Simulation summary

TM run on RuRhPtAl3 (Amm2), -1.5% biaxial strain in the (001) plane finished: mean density of states in a window of roughly ±0.2 eV centred on E_F = 0.209 states/eV per atom
r2SCAN+rVV10 run on tetragonal strontium molybdate finished: volume per atom = 14.4 Å3/atom; vs measured: volume = 14.55 Å³/atom (diffraction)
vdW-DF run on rock-salt CaO (Fm-3m) finished: volume per atom = 14.6 Å3/atom; vs measured: volume = 13.97 Å³/atom (293 K, diffraction)
MACE-MPA-0 (machine-learned potential) run on EuMg2Au (Cmcm) finished: bulk elastic modulus = 41 GPa
HSE06 run on Ge3C (P-3m1) finished: computed band-gap energy = 0.00 eV
PET-MAD-S 1.6 (machine-learned potential) run on LaAuSb (P3m1) finished: lowest optical phonon frequency at Γ (imaginary shown as negative) = 66.98 cm⁻¹
BLYP+D3(BJ) run on zincblende zinc sulphide finished: computed band-gap energy = 2.14 eV; vs measured: band gap = 3.8 eV (cubic, single crystal)
r2SCAN run on Cs2AuGaH6 (Cm) finished: volume per atom = 20.4 Å3/atom